DFT results

With GGA-PBEsol, we obtain for orthorhombic Sn2ZrTiO6 (Pmm2) an atomic volume of 13.5 Å^3/atom. Calculations on tetragonal Ca2AlTaO6 (I4/m) (at 12 GPa) with MACE-MPA-0 (machine-learned potential) yield an atomic volume of 10.8 Å^3/atom. Calculations on hexagonal ruthenium arsenide (P6_3mc) with r²SCAN yield an atomic volume of 20.1 Å^3/atom. In the lab, CdO (Fm-3m) shows a volume of 12.94 Å³/atom (diffraction). With PBE+D3, we obtain for CdO (Fm-3m) an atomic volume of 13.6 Å^3/atom. In the lab, KF (Fm-3m) shows a volume of 19.11 Å³/atom (diffraction). With r²SCAN, we obtain for cubic potassium fluoride (Fm-3m) an atomic volume of 18.5 Å^3/atom. With GGA-PBEsol, we obtain for hexagonal TaNbC2 (P-6) an atomic volume of 11.9 Å^3/atom. With GGA-PBEsol, we obtain for InAlSb2 (P3m1) an atomic volume of 31.9 Å^3/atom. With CHGNet 0.3.0 (machine-learned potential), we obtain for monoclinic TaNbO5 (C2/m) (at 3 GPa) an atomic volume of 14.1 Å^3/atom. With GGA-PBEsol, we obtain for α-LiFeO2-type lithium indium oxide (-2.4% isotropic strain within the (001) plane) an atomic volume of 10.9 Å^3/atom. Experimentally, WSi2 (I4/mmm) has a volume of 13.48 Å³/atom (diffraction). With r²SCAN, we obtain for α-tungsten disilicide an atomic volume of 13.4 Å^3/atom. Calculations on tetragonal YAl3Te4 (I422) with GGA-PBE yield an atomic volume of 26.8 Å^3/atom. As measured, La2ZnTiO6 (P21/c) has a volume of 12.33 Å³/atom (diffraction). Calculations on cubic lanthanum zinc titanate (Fm-3m) with GGA-PBEsol yield an atomic volume of 12.0 Å^3/atom. With r²SCAN, we obtain for tetragonal W2GeSi3 (I4_1md) (+2% axial strain in the [001] direction) an atomic volume of 14.0 Å^3/atom. Calculations on tetragonal Ti2CrB2 (P4/mbm) with PET-OMat-S (machine-learned potential) yield an atomic volume of 10.7 Å^3/atom. Calculations on FeNi2TeO6 (R3) (-2% biaxial strain in the (0001) plane) with GGA-PBE (remark: not the ground state) yield an atomic volume of 10.8 Å^3/atom. Calculations on tetragonal Al2GaAs3 (I-4m2) (+2% isotropic strain within the (110) plane) with SevenNet-l3i5 (machine-learned potential) yield an atomic volume of 24.2 Å^3/atom. With GGA-PBEsol, we obtain for ScGaN2 (P-4m2) an atomic volume of 12.8 Å^3/atom. Calculations on trigonal ScGe2SbTe5 (P3m1) with LDA yield an atomic volume of 27.2 Å^3/atom. With GGA-PBEsol, we obtain for HfZr2TiN4 (C2/m) (-1% uniaxial strain along [001]) an atomic volume of 11.1 Å^3/atom. With MACE-MPA-0 (machine-learned potential), we obtain for rhombohedral Mg3ZnO4 (R-3m) (-0.5% axial strain in the [11-20] direction) an atomic volume of 9.7 Å^3/atom. With LDA, we obtain for TiTa3C4 (P3m1) an atomic volume of 13.3 Å^3/atom. Calculations on rhombohedral Ga2CO (R3m) with GGA-PBE yield an atomic volume of 12.8 Å^3/atom. With PET-OMat-S (machine-learned potential), we obtain for monoclinic PtNi3SiGe3 (Pm) an atomic volume of 14.1 Å^3/atom. Calculations on Li2TaAsO6 (P4/m) with PET-OMAD-S (machine-learned potential) yield an atomic volume of 10.3 Å^3/atom.